Calculations on a sheet of SnS in Cmc21 (5 layers) with rVV10 yield a theoretical E<sub>g</sub> (direct) of 1.078 eV. As measured, bulk SnS (orthorhombic alpha, Pnma) has a smallest direct gap of 1.5 eV.
Calculations on the (110) surface of Ba2V2O7 in C2/m (6.2 Å film) with HSE06 hybrid DFT yield a theoretical E<sub>g</sub> (direct) of 4.959 eV. Measurements on bulk Ba2V2O7 (P-1) find a band gap of 3.09 eV (powder, UV-visible absorption edge).
Calculations on the (100) face of cadmium mercury sulfide Cd<sub>2</sub>HgS<sub>3</sub> in Cmc2<sub>1</sub> (slab thickness = 12.4 Å) with DFT (PBEsol) yield a theoretical E<sub>g</sub> (direct) of 1.203 eV.
With DFT (PBEsol), we obtain for the rubidium cadmium oxide Rb<sub>2</sub>CdO<sub>2</sub> in Pbcn a theoretical E<sub>g</sub> (direct) of 1.417 eV.
Calculations on ordered AlP<sub>0.5</sub>As<sub>0.5</sub> in Pmn2<sub>1</sub> with HSE06 hybrid DFT yield a theoretical E<sub>g</sub> (direct) of 2.349 eV.
With r²SCAN+D3(BJ)+SOC, we obtain for the silver mercury indium sulfide AgHg<sub>2</sub>InS<sub>4</sub> in Cm (remark: doubtful: the gap is so narrow that the bands may be crossed or inverted) a theoretical E<sub>g</sub> (direct) of 0.057 eV.
With sX-LDA, we obtain for the (11-20) surface of Mg2Cd2S3Te in P3m1 (6.3 Å film) a theoretical E<sub>g</sub> (direct) of 2.387 eV.
With r²SCAN+D3(BJ)-ATM+SOC, we obtain for Cl<sub>6</sub>CsLiTe in P312 a theoretical E<sub>g</sub> (direct) of 3.034 eV.
With DFT-LDA, we obtain for a sheet of InGeS3 in P-31m (2 layers) a theoretical E<sub>g</sub> (direct) of 1.725 eV.
With rVV10, we obtain for a 2D slab of zirconium titanium tin selenide ZrTi<sub>2</sub>Sn<sub>2</sub>Se<sub>10</sub> in C2/m (1 layer thick) a theoretical E<sub>g</sub> (direct) of 0.368 eV.
Calculations on a 2D slab of indium niobium oxide InNbO<sub>3</sub> in R-3 (4-layer slab) with HSE06 hybrid DFT yield a theoretical E<sub>g</sub> (direct) of 1.692 eV.
Calculations on the (100) face of AsPRh in P2<sub>1</sub>/c (slab thickness = 10.9 Å) with HSEsol yield a theoretical E<sub>g</sub> (direct) of 0.396 eV.
With HSE06 hybrid DFT, we obtain for the (010) face of magnesium cadmium zinc sulfide MgCd<sub>2</sub>Zn<sub>2</sub>S<sub>5</sub> in Cm (slab thickness = 3.9 Å) a theoretical E<sub>g</sub> (direct) of 3.667 eV.
With HSE12, we obtain for the (100) face of potassium lithium zinc telluride KLiZnTe<sub>2</sub> in C2/m (slab thickness = 6.0 Å) a theoretical E<sub>g</sub> (direct) of 2.552 eV.
With r2SCAN meta-GGA, we obtain for the scandium indium aluminum nitride ScInAl<sub>2</sub>N<sub>4</sub> in P3m1 a theoretical E<sub>g</sub> (direct) of 2.130 eV.
With HSE06 hybrid DFT, we obtain for the (010) face of Cd<sub>2</sub>Pb<sub>4</sub>S<sub>3</sub>Se<sub>3</sub> in C2/m (slab thickness = 18.5 Å) a theoretical E<sub>g</sub> (direct) of 1.194 eV.
Calculations on the (100) face of calcium zinc oxide Ca<sub>4</sub>ZnO<sub>5</sub> in I4 (slab thickness = 11.0 Å) with HISS yield a theoretical E<sub>g</sub> (direct) of 4.481 eV.
With sX-LDA, we obtain for the (110) face of thallium chloride (TlCl) in Fm-3m (slab thickness = 11.2 Å) a theoretical E<sub>g</sub> (direct) of 2.498 eV. As measured, bulk TlCl (CsCl structure, Pm-3m) has a smallest direct gap of 3.41 eV (4.2 K, X6+ to X6-).
With TASK, we obtain for the (110) face of beryllium mercury sulfide BeHgS<sub>2</sub> in I-42d (slab thickness = 7.7 Å) a theoretical E<sub>g</sub> (direct) of 3.068 eV.
Calculations on the (001) surface of orthorhombic TlO4Cl in Pnma (11.2 Å film) with HSE06 hybrid DFT yield a theoretical E<sub>g</sub> (direct) of 6.308 eV.
Calculations on the (110) face of rubidium hafnium telluride Rb<sub>4</sub>HfTe<sub>4</sub> in I-42m (slab thickness = 10.5 Å) with HSE06 hybrid DFT yield a theoretical E<sub>g</sub> (direct) of 3.034 eV.
With HISS, we obtain for the thallium cadmium bromide TlCdBr<sub>3</sub> in Pnma a theoretical E<sub>g</sub> (direct) of 3.994 eV.
With HSE06 hybrid DFT, we obtain for the (11-20) face of AlAs<sub>2</sub>Ga<sub>4</sub>P<sub>3</sub> in R3m (slab thickness = 3.9 Å) a theoretical E<sub>g</sub> (direct) of 2.732 eV.
Calculations on the (010) surface of MgZn3O4 in P21/m (4.5 Å film) with r2SCAN meta-GGA (remark: doubtful: the gap is so narrow that the bands may be crossed or inverted) yield a theoretical E<sub>g</sub> (direct) of 0.134 eV. Measurements on MgZn3O4 (alloy, P63mc) find a band gap of 3.83 eV (film, optical absorption).